| crystal | space group | system | method | remark | result | observed |
|---|---|---|---|---|---|---|
| ZrVF6 | I4/mmm | - | PBE | - | calculated largest energy gap near the Fermi level 1.139 eV; calculated occupied-unoccupied gap 1.139 eV | - |
| MoSTe | Cm | - | LDA | - | calculated largest energy gap near the Fermi level 0.740 eV; calculated occupied-unoccupied gap 0.740 eV | - |
| HgMgSeTe | R3m | - | PBE+D3(BJ) | - | calculated largest energy gap near the Fermi level 0.425 eV; calculated occupied-unoccupied gap 0.425 eV | - |
| orthorhombic magnesium mercury oxide (Mg₃HgO₄) | Cmmm, no. 65 | - | HSEsol | - | calculated largest energy gap near the Fermi level 1.930 eV; calculated occupied-unoccupied gap 1.930 eV | - |
| trigonal TiSiC₂ | P3m1, no. 156 | neutral vacancy on the Si sublattice, 36-atom supercell | HSE06 | - | calculated largest energy gap near the Fermi level 0.717 eV; calculated occupied-unoccupied gap 0.352 eV | - |
| rhombohedral sodium thallium oxide (NaTlO₂) | R3̄m, no. 166 | neutral vacancy on the O sublattice, 28-atom supercell | HSE06@PBE | - | calculated largest energy gap near the Fermi level 1.050 eV; calculated occupied-unoccupied gap 1.050 eV | - |
| monoclinic magnesium zinc oxide (MgZnO₂) | C2/m, no. 12 | - | HSE06@PBE | - | calculated largest energy gap near the Fermi level 3.909 eV; calculated occupied-unoccupied gap 3.909 eV | Mg0.5Zn0.5O (alloy): band gap = 4.5 eV (film, metastable solid solution) |
| rhombohedral Al₂AsSb | R3m, no. 160 | - | LDA | - | calculated largest energy gap near the Fermi level 0.449 eV; calculated occupied-unoccupied gap 0.449 eV | - |
| hexagonal PbFCl | P6₃/mmc, no. 194 | - | PBEsol0 | - | calculated largest energy gap near the Fermi level 5.125 eV; calculated occupied-unoccupied gap 5.125 eV | PbFCl (P4/nmm): band gap = 5.2 eV (single crystal, reflection spectroscopy) |
| hexagonal rubidium nickel trichloride | P6₃/mmc, no. 194 | Li on the Ni site, substituted fraction x = 1/6 | HSE06 | - | calculated largest energy gap near the Fermi level 3.343 eV; calculated occupied-unoccupied gap 0.193 eV; total spin magnetic moment of the cell 9 μB; largest on-site spin moment 1.568 μB | - |
| matlockite-type BaFCl | P4/nmm, no. 129 | neutral vacancy on the Cl sublattice, 24-atom supercell | r²SCAN | - | calculated largest energy gap near the Fermi level 4.671 eV; calculated occupied-unoccupied gap 0.944 eV | - |
| rhombohedral indium gallium oxide (InGaO₃) | R3c, no. 161 | Ge on the Ga site, substituted fraction x = 1/8 | PBEsol | - | calculated largest energy gap near the Fermi level 1.455 eV; calculated occupied-unoccupied gap 0.000 eV | undoped InGaO3 (β-Ga2O3 type, C2/m): band gap = 3.3 eV (approximate) |
| InAlN2 | Cm | neutral In vacancy (site 3 of 3), 36-atom cell | HSE06+D4 | doubtful | calculated largest energy gap near the Fermi level 0.285 eV | Al0.5In0.5N (alloy, wurtzite, P63mc): optical gap = 2.56 eV (film, sputtered on sapphire, degenerate n-type 10^20-10^21 cm-3, Burstein-Moss shifted) |
| CuAu-ordered GaAlN2 | P-4m2 | neutral N vacancy, 32-atom cell | optB88-vdW | - | calculated largest energy gap near the Fermi level 2.305 eV; calculated occupied-unoccupied gap 0.000 eV | - |
| CaF2 | Fm-3m | neutral F interstitial, 24-atom cell | LDA | - | calculated largest energy gap near the Fermi level 7.224 eV; calculated occupied-unoccupied gap 0.000 eV | undoped CaF2 (Fm-3m): band gap = 12.0 eV |
| monoclinic Bi₂Sb₂Se₃Te₃ | Cm, no. 8 | neutral vacancy on the Se sublattice (site 2 of 3), 30-atom supercell | HSE06 | - | calculated largest energy gap near the Fermi level 0.557 eV; calculated occupied-unoccupied gap 0.557 eV | - |
| tetragonal HfZr₂SiO₈ | I4̄, no. 82 | neutral vacancy on the Zr sublattice (4-fold site), 24-atom supercell | PBE0@PBE | - | calculated largest energy gap near the Fermi level 4.042 eV; calculated occupied-unoccupied gap 1.740 eV; total spin magnetic moment of the cell 4 μB; largest on-site spin moment 0.399 μB | - |
| cubic lithium hydride | Fm3̄m, no. 225 | Pb on the Li site, substituted fraction x = 1/27 | HSE06 | - | calculated largest energy gap near the Fermi level 2.251 eV; calculated occupied-unoccupied gap 0.000 eV | - |
| trigonal Mg₄STe₃ | P3m1, no. 156 | - | LDA | - | calculated largest energy gap near the Fermi level 1.643 eV; calculated occupied-unoccupied gap 1.643 eV | - |
| trigonal Al₂PAs | P3m1, no. 156 | neutral antisite P on the Al sublattice (next to 3 As and 1 P), 36-atom supercell | HSEsol | - | calculated largest energy gap near the Fermi level 0.763 eV; calculated occupied-unoccupied gap 0.763 eV | - |
| MoSSe | - | Bi on the Mo site in a sheet, substituted fraction x = 1/12 | GFN1-xTB (tight binding) | - | calculated largest energy gap near the Fermi level 0.444 eV; calculated occupied-unoccupied gap 0.000 eV | - |
| orthorhombic germanium(II) sulfide | - | Sb on the S site, substituted fraction x = 1/16 | PBEsol | - | calculated largest energy gap near the Fermi level 0.456 eV; calculated occupied-unoccupied gap 0.000 eV | undoped GeS (Pnma): band gap = 1.6 eV |
| rhombohedral hafnium titanium cobalt antimonide (HfTiCo₂Sb₂) | R3m, no. 160 | - | HSE06 | - | calculated largest energy gap near the Fermi level 1.453 eV; calculated occupied-unoccupied gap 1.453 eV | - |
| hexagonal tungsten molybdenum sulfide (WMoS₄) | P6̄m2, no. 187 | neutral vacancy on the S sublattice (next to 3 Mo), biaxial ε_∥ = -3% on (0001), 24 atoms/cell | PBE | - | calculated largest energy gap near the Fermi level 0.375 eV; calculated occupied-unoccupied gap 0.375 eV | undoped WMoS4 (alloy, P63/mmc): band gap = 1.4 eV (photoluminescence at ambient conditions) |